Simulation summary

crystal, space group, theory, mean atomic volume [A^3/atom], measured
Mg2La, P6/mmm, r²SCAN, 28, "Mg2La (Fd-3m): volume = 28.49 Å³/atom (295 K, diffraction)"